ordered Sn0.375Ge0.375Si0.25 (P3m1, no. 156) / r²SCAN / volume per atom 26.5 Å³ per atom
ordered Ti0.5Zr0.5S2 (P-3m1, no. 164), ε_biax = -2.4% in the (0001) plane / r2SCAN+D3(BJ) / volume per atom 20.1 Å³ per atom
Al2NP (R3m) / revPBE+D3(BJ) / volume per atom 14.5 Å³ per atom
rutile magnesium fluoride / PET-OMat-S+D3(BJ) (machine-learned potential) / volume per atom 11.1 Å³ per atom; vs observed: volume 10.88 Å³/atom (diffraction)
Al4PS3Sb (P-6m2, no. 187), under 4 GPa / PBE / volume per atom 20.0 Å³ per atom
C3NZr4 (R-3m, no. 166), ε_biax = -2.25% in the (0001) plane / PBE+rVV10L / volume per atom 12.4 Å³ per atom
AlGaO3 (Pm-3m, no. 221) / LDA / volume per atom 9.3 Å³ per atom
L10 NiCu (P4/mmm), +3% biaxial strain in the (100) plane / PBE / volume per atom 11.7 Å³ per atom